Calculated properties

[PBEsol] HgZnSeTe in P3m1: formation enthalpy = -0.32 eV/atom
[PBE+D3(BJ)] In2GaSe4, two-dimensional crystal, bilayer, 0° twist, Se atop Se: cell parameter a = 4.075 Å, average nearest-neighbor distance = 2.580 Å, vertical distance between the top and bottom atoms = 24.42 Å, centre-to-centre interlayer spacing = 14.09 Å
[PBE+D3(BJ)] ordered In0.5Ga0.5Se, two-dimensional crystal, bilayer, 180° twist, Se on top of Se: interlayer binding energy E_b of the two sheets = 0.193 J/m²
[r²SCAN] In2Ga2Sb3P in Cmm2, (1,1) superlattice: mass per unit volume = 5.386 g/cm3, average nearest-neighbor distance = 2.574 Å, cell parameter a = 8.684 Å, cell parameter along the b axis = 8.749 Å, unit cell dimension c = 6.212 Å, average distance from In to its 4 nearest neighbors = 2.746 Å
[LDA] BiInSeTe2, two-dimensional crystal, parallel-stacked bilayer, Te on top of Se (remark: doubtful): ionization potential = 5.61 eV
[LDA] HfNbCN in P3m1: volume = 11.0 Å3/atom
[MACE-MPA-0 (machine-learned potential)] Hf2GeSiO8 in I-4: compression modulus = 223 GPa
[PBE] SnSb2Te4, two-dimensional crystal, bilayer, 180° twist, Te on top of Sb (remark: doubtful): ionization potential = 4.69 eV
[PBE+D3(BJ)] GaS, two-dimensional crystal, untwisted bilayer, S facing a hollow of the other layer: cell parameter a = 3.606 Å, average nearest-neighbor distance = 2.356 Å, vertical distance between the top and bottom atoms = 12.39 Å, centre-to-centre interlayer spacing = 7.728 Å
[PET-OMAD-S (machine-learned potential)] Li4In2SbAs in Pmma, (2,2) superlattice: volume = 18.5 Å3/atom
[vdW-DF] B2 LiAg: volume = 16.7 Å3/atom; vs observed: volume 15.90 Å³/atom (diffraction)
[LDA] TaS2, sheet: density of states N(E) averaged over approximately E_F ± 0.2 eV = 0.507 states/eV per atom
[PBEsol] Li2Al3Ag3 in Pmmn, (2,2) superlattice: formation enthalpy = -0.16 eV/atom
[MACE-MPA-0 (machine-learned potential)] ZnHgHf2O6 in R-3, (2,2) superlattice: Hill shear modulus = 77.65 GPa, VRH Young's modulus = 202.9 GPa, isotropic Poisson ratio (VRH) = 0.306, longitudinal wave velocity of the polycrystalline aggregate = 5.434 km s⁻¹, polycrystalline transverse sound velocity = 2.871 km s⁻¹, θ_D from elastic constants = 409.8 K
[LDA] NiClBr, sheet, two layers, turned 180°, Cl over Ni (remark: doubtful): ionization potential = 5.31 eV
[PBE+D3(BJ)] InGaS2, sheet (remark: doubtful): electron affinity = 4.59 eV
[PBEsol] NaLiMgGeO4 in C2/m, (2,2) superlattice (remark: doubtful): directional harmonic mean hole mass ⟨1/m_h*⟩⁻¹ = 1.157 m0
[HSE06@PBE] cubic CsCdCl3: calculated E_g = 2.99 eV; vs observed: CsCdCl3 (P63/mmc): optical gap 4.75 eV (optical absorption)
[PET-OMat-S (machine-learned potential)] ordered ZnSe0.5Te0.5 in P-4m2: volume = 26.5 Å3/atom
[PBEsol] HgZnSeS in P3m1: volume = 23.8 Å3/atom
[PBE] ordered Cd0.5Zn0.5S in P-4m2: directional harmonic mean hole mass ⟨1/m_h*⟩⁻¹ = 0.327 m0
[PBEsol] Sr2TiRuO6 in P4/mmm (remark: doubtful): net magnetization = 0.00 μB per atom
[PET-OMat-S (machine-learned potential)] Ti2CoCu in P4/nmm: compression modulus = 139 GPa
[PBE] CoNiAs2 in P-3m1: density of states N(E) averaged over approximately E_F ± 0.4 eV = 0.684 states/eV per atom